DFT results

- indium(I) chloride (InCl) (Fm-3m, #225): WC V/N 30.7 A^3/atom; vs expt.: InCl (P213): volume 29.56 Å³/atom (diffraction)
- intermetallic FeMnPtAu5 (Pmm2, #25): PET-OMat-S (machine-learned potential) V/N 16.6 A^3/atom